Simulation summary

When MoTe2 (P21/m) is measured, the formation enthalpy is -84 kJ/mol (powder, 298.15 K, quoted from O'Hare and Hope). monoclinic MoTe2 was studied in PBE+D3(BJ), where its formation energy per atom equals -0.24 eV atom⁻¹. Within r²SCAN, Ta2Mo2CN3 in P3m1, #156 (remark: doubtful: it includes the strain energy of another functional's geometry) is found to have a formation energy per atom of -0.63 eV atom⁻¹. Within r²SCAN, ZnSiBi2 in I-42d is found to have a formation energy per atom of 0.20 eV atom⁻¹. Sc2InAl3N6 (scandium indium aluminum nitride) in P31m, #157 was studied in GGA-PBE (remark: doubtful: it includes the strain energy of another functional's geometry), where its formation energy per atom equals -1.14 eV atom⁻¹. GaAl3As3Sb in Cm, #8 was studied in GGA-PBEsol (remark: doubtful: it includes the strain energy of another functional's geometry), where its formation energy per atom equals -0.32 eV atom⁻¹. BaSnO2 (barium tin oxide) in P2_1/c, #14 was studied in SevenNet-l3i5 (machine-learned potential), where its formation energy per atom equals -2.00 eV atom⁻¹. Within GGA-PBE, In4GaP5 (indium gallium phosphide) in Imm2, #44 (remark: doubtful: it includes the strain energy of another functional's geometry) is found to have a formation energy per atom of -0.25 eV atom⁻¹. Within GGA-PBE, Ti4Ta2NbVSi8 in Cmmm is found to have a formation energy per atom of -0.41 eV atom⁻¹. HfZrTi2Si8 in Cm was studied in DFT-LDA (remark: doubtful: it includes the strain energy of another functional's geometry), where its formation energy per atom equals -0.68 eV atom⁻¹. Within PBE+D3, Bi2CdS4 in I-42d is found to have a formation energy per atom of -0.49 eV atom⁻¹. Within r²SCAN, a two-dimensional crystal of NiTe (nickel telluride) in R-3m, #166 (1 layer) (remark: doubtful: it includes the strain energy of another functional's geometry) is found to have a formation energy per atom of -0.14 eV atom⁻¹. CSi2 in Imma, #74 was studied in r²SCAN (remark: doubtful: it includes the strain energy of another functional's geometry), where its formation energy per atom equals 0.51 eV atom⁻¹.